DFT results

Q: What does DFT (PBEsol) give for Sn2GeC (P-4m2, No. 115)?
A: The average volume per atom is 21.7 Å³/atom.

Task: estimate the DFT (PBE) result for Mn2Al5 intermetallic (P4/mbm, No. 127).
Answer: average volume per atom 14.9 Å³/atom

Task: estimate the MACE-MPA-0 (machine-learned potential) result for InGa2Al4PAs6 (Cm).
Answer: average volume per atom 23.8 Å³/atom

Q: What does DFT (PBE) give for In2Ga3AlAsP5 (P1, No. 1)?
A: The average volume per atom is 23.0 Å³/atom.

Q: What does DFT (PBE) give for Mg2ZnAs2P4 (P-42m, No. 111)?
A: The average volume per atom is 22.2 Å³/atom.

Task: estimate the DFT (PBEsol) result for LiNbO3 (C2/m).
Answer: average volume per atom 11.9 Å³/atom
In experiments on LiNbO3 (R3c), the volume is 10.62 Å³/atom (diffraction).

Task: estimate the DFT-LDA result for HfZrBr2Cl6 (P1, No. 1).
Answer: average volume per atom 26.1 Å³/atom

Task: estimate the DFT (PBEsol) result for Mg4TeSe3 (R3m, No. 160).
Answer: average volume per atom 27.8 Å³/atom

Q: What does PET-MAD-S 1.6 (machine-learned potential) give for the calcium cadmium fluoride CaCdF4 (P4/mmm, No. 123)?
A: The average volume per atom is 13.2 Å³/atom.

Task: estimate the DFT (PBE) result for tetragonal cesium superoxide.
Answer: average volume per atom 24.4 Å³/atom
As measured, CsO2 (I4/mmm) has a volume of 24.55 Å³/atom (diffraction).

Task: estimate the DFT (PBEsol) result for Co2C (dicobalt carbide) (Pnnm, No. 58).
Answer: average volume per atom 8.9 Å³/atom
In the lab, Co2C (Pnnm) shows a volume of 9.38 Å³/atom (diffraction).

Task: estimate the r2SCAN meta-GGA result for Li (Im-3m).
Answer: average volume per atom 21.2 Å³/atom
In the lab, it shows a volume of 21.61 Å³/atom (293 K, diffraction).

Q: What does SevenNet-0 (machine-learned potential) give for the sodium lithium tantalum oxide NaLiTa2O6 (R3, No. 146)?
A: The average volume per atom is 11.7 Å³/atom.

Task: estimate the r2SCAN meta-GGA result for rhombohedral BiAlO3 (R3c, No. 161).
Answer: average volume per atom 11.1 Å³/atom

Task: estimate the PBEsol+D3(BJ) result for Zn4Te2SeS (P-42m).
Answer: average volume per atom 24.2 Å³/atom

Q: What does r2SCAN meta-GGA give for Tl3AsSeS2 (Cm, No. 8)?
A: The average volume per atom is 28.6 Å³/atom.

Q: What does DFT-LDA give for MoSn2 (P6222)?
A: The average volume per atom is 18.7 Å³/atom.

Task: estimate the optB88-vdW result for Cd3F2BrCl3 (Fmm2, No. 42).
Answer: average volume per atom 28.5 Å³/atom

Q: What does DFT (PBEsol) give for the tin germanide SnGe (C2/m, No. 12)?
A: The average volume per atom is 22.6 Å³/atom.

Q: What does MACE-MPA-0 (machine-learned potential) give for Li2HCl (R-3m, No. 166)?
A: The average volume per atom is 13.3 Å³/atom.

Q: What does DFT (PBEsol) give for the lithium silver gallium telluride LiAgGa2Te4 (I-4, No. 82)?
A: The average volume per atom is 29.5 Å³/atom.

Q: What does GFN1-xTB (tight binding) give for the indium gallium nitride InGaN2 (Cm, No. 8)?
A: The average volume per atom is 14.9 Å³/atom.

Task: estimate the DFT (PBE) result for SnGe3HfSiN8 (Pm).
Answer: average volume per atom 13.7 Å³/atom

Q: What does PET-OMat-S (machine-learned potential) give for SnPbSi3Ge5 (P1, No. 1)?
A: The average volume per atom is 25.2 Å³/atom.